Calculations on cubic Zr₆PtPd (space group Pm3̄) with MACE-MPA-0 (machine-learned potential) yield an average volume per atom of 20.5 Å³ per atom.
As measured, Mo (Im-3m) has a product of resistivity and mean free path of 6.2 10⁻¹⁶ Ω m² (film, 295 K, by Fuchs' model, Fuchs-Sondheimer fit of resistivity against thickness). As measured, unstrained Mo (Im-3m) has a plasma energy of 7.2 eV (295 K, Drude fit) and a plasma energy of 7.5 eV. With revTPSS, we obtain for Mo (molybdenum) (+1.6% (111) biaxial strain) a density of states within about 0.2 eV of the Fermi energy of 0.608 states/eV per atom, a Fermi velocity averaged over the Fermi surface of 7.882 10⁵ m/s, an orientationally averaged unscreened plasma frequency of 8.422 eV, a basal-plane Drude plasma energy ħω_p of 8.426 eV, an intraband plasma frequency ω_p (E ∥ c) of 8.415 eV and a bulk resistivity × MFP, directional mean of 6.233 10⁻¹⁶ Ω m².
Calculations on hexagonal ordered Ba₀.₅Sr₀.₅Cu₂ (space group P6/mmm) with DFT (PBEsol) yield a computed band gap of 0.00 eV.
With PET-MAD-S 1.6 (machine-learned potential), we obtain for cubic NaRa₂O₆Cl (space group Fm3̄m) a compression modulus of 85 GPa.
With HSE06 hybrid DFT, we obtain for cubic ordered W₀.₆₂₅Mo₀.₃₇₅ (space group Im3̄m) (cell parameters taken from Ta₅Mo₃) a computed band gap of 0.00 eV.
In experiments on InN (F-43m), the highest zone-centre phonon is 457 cm⁻¹ (film, Raman scattering). Calculations on rock-salt indium mononitride (space group Fm3̄m) (under uniaxial strain of +1% in the [111] direction, other dimensions fixed) with GFN1-xTB (tight binding) (remark: without LO-TO splitting) yield a highest phonon wavenumber at q = 0 (without LO–TO splitting) of 252 cm^-1.
With DFT-LDA, we obtain for HfPbSe3Te (space group P3m1) a density of states within about 0.2 eV of the Fermi energy of 0.277 states/eV per atom.
With LDA+SOC, we obtain for Cu2Al2S3Te (space group C2) (+0.75% biaxial strain in the (100) plane) a computed band gap of 1.10 eV.